First-principles data

1. CuS₂C₂O₆F₆ [#2], -0.5% [010] uniaxial strain: rev-vdW-DF2 max. atomic spin moment ms 0.659 μ_B, E_strained − E_unstrained 0.132 meV atom⁻¹, uniaxial stress (tension positive) -0.147 GPa
2. Cr₂PdTe₆ [#162], 4 GPa: LDA DOS within ~0.2 eV of EF 0.429 states/eV per atom, spin polarization near the Fermi level 39.03 %, max. atomic spin moment ms 2.507 μ_B
3. ZrSnS2Se2 [P3m1], -1.2% biaxial strain in the (0001) plane: r²SCAN+D3(BJ) (0001) out-of-plane strain 0.690 %
4. PdSe₂ [#227]: rVV10 DOS within ~0.4 eV of EF 0.356 states/eV per atom, E − E(Pnnm) 39.16 meV atom⁻¹
5. PtHg₅ [#189]: BEEF-vdW formation enthalpy 0.31 eV per atom
6. RuGa₂ [#123]: PBEsol DOS within ~0.2 eV of EF 0.549 states/eV per atom, average vF 4.845 10⁵ m/s, shear modulus (VRH average) 46.08 GPa, Young's modulus (Voigt–Reuss–Hill average) 123.5 GPa, C11 183.2 GPa, C12 62.15 GPa
7. MnAu₅ [#38]: HSE06 (remark: not the ground state) total magnetic moment per atom 0.78 μ_B/atom
8. PtCoAl [#194]: MACE-MPA-0 (machine-learned potential) bulk modulus K 218 GPa
9. anatase-type ZrO₂: PBEsol volume 14.2 Å³/atom [experiment: ZrO2 (P21/c): volume = 11.88 Å³/atom (diffraction)]
10. Sn₂SSe₃ [#12], C2/m ordering, 39% unlike pairs: r²SCAN+D3(BJ) formation enthalpy -0.36 eV per atom
11. YGeTaO₆ [#163]: SevenNet-l3i5 (machine-learned potential) formation enthalpy -2.67 eV per atom
12. ScBN₂ [#12]: rev-vdW-DF2 DOS within ~0.2 eV of EF 0.115 states/eV per atom